DFT results

With r2SCAN, we obtain for Ce2Ga3Sn3 (space group Pmmm) a maximum local magnetic moment of 0.84 μ_B, a μ0M of 0.00 T, an absolute DOS spin polarization at EF of 0.00 % and an energetic preference for ferromagnetism over the lowest-lying alternative ordering of -11 meV per magnetic atom.
Calculations on dinickel nitride (Ni2N) (space group Pnnm) with r2SCAN (remark: the magnetic order is undecided) yield a maximum local magnetic moment of 0.41 μ_B, a μ0M of 0.00 T, an absolute DOS spin polarization at EF of 0.00 % and an energetic preference for ferromagnetism over the lowest-lying alternative ordering of -2 meV per magnetic atom.
Calculations on Be8Al8MoSi7N24 (space group P1) with r2SCAN (remark: the magnetic order is undecided) yield a maximum local magnetic moment of 0.91 μ_B, a μ0M of 0.05 T and an energetic preference for ferromagnetism over the lowest-lying alternative ordering of 0.0 meV per magnetic atom.
Calculations on Ti2TaMo2 (space group I4/mmm) with r2SCAN (remark: the magnetic order is undecided) yield a maximum local magnetic moment of 0.32 μ_B, a μ0M of 0.11 T, an absolute DOS spin polarization at EF of 12 % and an energetic preference for ferromagnetism over the lowest-lying alternative ordering of 1 meV per magnetic atom.
Calculations on MnNi3Ge2 (space group P63/mmc) with r2SCAN yield a maximum local magnetic moment of 3.86 μ_B, a μ0M of 0.00 T, an absolute DOS spin polarization at EF of 0.00 % and an energetic preference for ferromagnetism over the lowest-lying alternative ordering of -15 meV per magnetic atom.
With r2SCAN, we obtain for MnCo2Al4 (space group R-3m) a maximum local magnetic moment of 3.17 μ_B, a μ0M of 0.00 T, an absolute DOS spin polarization at EF of 0.00 % and an energetic preference for ferromagnetism over the lowest-lying alternative ordering of -16 meV per magnetic atom.
Calculations on Sr2NiH5 (space group I4mm) with r2SCAN+rVV10 yield a maximum local magnetic moment of 0.68 μ_B, a μ0M of 0.00 T and an energetic preference for ferromagnetism over the lowest-lying alternative ordering of -54 meV per magnetic atom.
Calculations on BaYFe2O5 (space group Pmma) with r2SCAN+U yield a maximum local magnetic moment of 3.73 μ_B, a μ0M of 0.00 T and an energetic preference for ferromagnetism over the lowest-lying alternative ordering of -169 meV per magnetic atom.
Calculations on Co2MnGe (space group Fm-3m) with r2SCAN yield a maximum local magnetic moment of 3.17 μ_B, a μ0M of 1.27 T, an absolute DOS spin polarization at EF of 80 % and an energetic preference for ferromagnetism over the lowest-lying alternative ordering of 149 meV per magnetic atom. When it is measured, the ordered moment is 3.61 μB (for Mn, spin moment, neutron scattering) and the saturation magnetisation is 1.259 T (L21).
Calculations on Zn8Fe4(NO4)(PO4)7 (space group P1) with r2SCAN+U (remark: the magnetic order is undecided) yield a maximum local magnetic moment of 3.53 μ_B, a μ0M of 0.30 T and an energetic preference for ferromagnetism over the lowest-lying alternative ordering of 0.0 meV per magnetic atom.
With r2SCAN, we obtain for Fe2Al (space group P-3m1) a maximum local magnetic moment of 2.55 μ_B, a μ0M of 1.51 T, an absolute DOS spin polarization at EF of 16 % and an energetic preference for ferromagnetism over the lowest-lying alternative ordering of 111 meV per magnetic atom.
With r2SCAN, we obtain for Co8Ni23Cu (space group P4/mmm) a maximum local magnetic moment of 2.09 μ_B, a μ0M of 1.11 T, an absolute DOS spin polarization at EF of 78 % and an energetic preference for ferromagnetism over the lowest-lying alternative ordering of 68 meV per magnetic atom.
Calculations on V7Sn (space group I4/mmm) with r2SCAN (remark: the magnetic order is undecided) yield a maximum local magnetic moment of 1.13 μ_B, a μ0M of 0.07 T, an absolute DOS spin polarization at EF of 4 % and an energetic preference for ferromagnetism over the lowest-lying alternative ordering of -19 meV per magnetic atom.
With r2SCAN+U, we obtain for Cu20O8(AsO4)7(SeO4) (space group P1) (remark: the magnetic order is undecided) a maximum local magnetic moment of 0.71 μ_B, a μ0M of 0.13 T, an absolute DOS spin polarization at EF of 99 % and an energetic preference for ferromagnetism over the lowest-lying alternative ordering of -3 meV per magnetic atom.
With r2SCAN+rVV10, we obtain for MAX-phase Mn2GaC a maximum local magnetic moment of 2.36 μ_B, a μ0M of 0.00 T, an absolute DOS spin polarization at EF of 0.00 % and an energetic preference for ferromagnetism over the lowest-lying alternative ordering of -21 meV per magnetic atom. In experiments on Mn2GaC (P63/mmc), the ordered moment is 1.51 μB (film, 150 nm, for Mn, 300 K, neutron diffraction).
With r2SCAN, we obtain for Ti15ReS32 (space group Cm) a maximum local magnetic moment of 1.41 μ_B, a μ0M of 0.00 T and an energetic preference for ferromagnetism over the lowest-lying alternative ordering of -23 meV per magnetic atom.
With r2SCAN, we obtain for Mn2Pd5In (space group Pbam) a maximum local magnetic moment of 4.20 μ_B, a μ0M of 0.88 T, an absolute DOS spin polarization at EF of 53 % and an energetic preference for ferromagnetism over the lowest-lying alternative ordering of 18 meV per magnetic atom.
With r2SCAN, we obtain for lithium cuprate (Li2CuO2) (space group Immm) a maximum local magnetic moment of 0.64 μ_B, a μ0M of 0.00 T and an energetic preference for ferromagnetism over the lowest-lying alternative ordering of -4 meV per magnetic atom. In experiments on it, the ordered moment is 0.96 μB (for Cu, with the whole moment ascribed to copper, at 1.5 K, by neutron diffraction, on a powder) and the saturation moment per atom is 0.198 μB (single crystal, in a saturating field, 1.45 K, pulsed-field magnetization to 60 T).
With r2SCAN, we obtain for Mg15NbSi16O48 (space group Cm) (remark: the magnetic order is undecided) a maximum local magnetic moment of 0.42 μ_B, a μ0M of 0.02 T and an energetic preference for ferromagnetism over the lowest-lying alternative ordering of 0.0 meV per magnetic atom.
Calculations on Fe31P (space group Fm-3m) with r2SCAN yield a maximum local magnetic moment of 2.81 μ_B, a μ0M of 2.51 T, an absolute DOS spin polarization at EF of 52 % and an energetic preference for ferromagnetism over the lowest-lying alternative ordering of 78 meV per magnetic atom.
With r2SCAN+U, we obtain for Sr3TiVO7 (space group I4mm) (remark: the magnetic order is undecided) a maximum local magnetic moment of 0.76 μ_B and a μ0M of 0.00 T.
With HSE06, we obtain for La7Cu16CoO32 (space group P1) a maximum local magnetic moment of 3.09 μ_B and a μ0M of 0.21 T.
Calculations on ZnCoB4C16N16 (space group P-3m1) with r2SCAN+rVV10 (remark: the magnetic order is undecided) yield a maximum local magnetic moment of 2.62 μ_B, a μ0M of 0.06 T and an energetic preference for ferromagnetism over the lowest-lying alternative ordering of 0.0 meV per magnetic atom.
With r2SCAN+U+rVV10, we obtain for Li3CrV2O6 (space group C2/m) (remark: the magnetic order is undecided) a maximum local magnetic moment of 2.38 μ_B and an energetic preference for ferromagnetism over the lowest-lying alternative ordering of -56 meV per magnetic atom.